Formula  Space group  Method  Remark  Volume [Å³/atom]  measured
MgPt2Al intermetallic  P4/mmm, tetragonal  PET-OMAD-S (machine-learned potential)  -  14.7  -
SrMg2Rh intermetallic  R3m, rhombohedral  r2SCAN  -  26.0  -
Ti3Ni2Au3  P-62m  EAM (force field)  doubtful: it relaxed to a cell whose proportions differ from the given one's by over 8%  16.3  -
chalcopyrite InCuSe2  -  PET-MAD-S 1.6+D3(BJ) (machine-learned potential)  -  24.2  volume 24.26 Å³/atom (diffraction)